DFT results

orthorhombic Ti3Zn5 (Pmmm) was studied in MVS, where its computed band gap equals 0.00 eV.
tetragonal WAs (I4_1md) was studied in HSE06, where its computed band gap equals 0.00 eV.
Within HSE06+D3(BJ), monoclinic C18H12N2O2 (C2) is found to have a computed band gap of 3.68 eV.
MnO3Cl (Cmc21) was studied in HSE06+D3, where its computed band gap equals 3.24 eV.
Within HSE06, BaAg2SiO3Se (Cmm2) (-2% biaxial strain in the (100) plane) is found to have a computed band gap of 1.55 eV.
triclinic RbCrSnSe4 (P1) was studied in HSE06, where its computed band gap equals 0.70 eV.
hexagonal TaTi2C2 (P6_3/mmc) was studied in LAK, where its computed band gap equals 0.00 eV.
Within PBEsol+DMFT, trigonal MnPdPtO6 (P312) is found to have a computed band gap of 1.38 eV.
MgTi3Ru4 (R-3m) (-1% biaxial strain in the (0001) plane) was studied in LDA, where its computed band gap equals 0.00 eV.
monoclinic Ca2UP2O10 (C2/m) was studied in TASK, where its computed band gap equals 2.62 eV.
tetragonal LaCoZn6 (P4/mmm) was studied in HSE06 (remark: not the ground state), where its computed band gap equals 0.00 eV.
tetragonal MgTl2CdF6 (P4/mmm) (under an applied pressure of 12 GPa) was studied in HSE06, where its computed band gap equals 4.96 eV.
Within r2SCAN+rVV10, hexagonal MoAl5 (P6_322) is found to have a computed band gap of 0.00 eV.
AlIn3Br12 (C2) (+2.4% biaxial strain in the (100) plane) was studied in sX-LDA, where its computed band gap equals 3.34 eV.
SiGe4C3 (I-42m) was studied in r²SCAN, where its computed band gap equals 0.58 eV.
tetragonal In3PAs2 (I-4m2) was studied in GW (G₀W₀@r2SCAN), where its computed band gap equals 0.63 eV. In experiments on In3PAs2 (alloy, F-43m), the band gap is 0.7 eV (0 K, transmission edge and photoluminescence).
Within GGA-PBEsol, orthorhombic ScTaC2 (Pmmn) (-2% axial strain in the [100] direction) is found to have a computed band gap of 0.00 eV.
monoclinic C20H28Br2O4 (P2_1/c) (under an applied pressure of 4 GPa) was studied in optB86b-vdW, where its computed band gap equals 3.57 eV.
tetragonal calcium titanium oxide (I4/mcm) was studied in LDA, where its computed band gap equals 2.26 eV. In the lab, CaTiO3 (perovskite, Pnma) shows a band gap of 3.5 eV (approximate).
orthorhombic Fe3Al2Si4 (Cmcm) was studied in HISS, where its computed band gap equals 0.00 eV.
Within r²SCAN, NpIr2 (Fd-3m) is found to have a computed band gap of 0.00 eV. In the lab, it shows a band gap of 0 eV (a metal, no gap).
Within mBJ, LiAgScAlS4 (I-4) (on the lattice of LiAgAlGaS4) is found to have a computed band gap of 2.79 eV.
tetragonal Al4SnSiSe2 (I-4) was studied in HSE06, where its computed band gap equals 1.50 eV.
orthorhombic TiNb5NiPt (Pmm2) (+1.5% (100) biaxial strain) was studied in HISS+SOC, where its computed band gap equals 0.00 eV.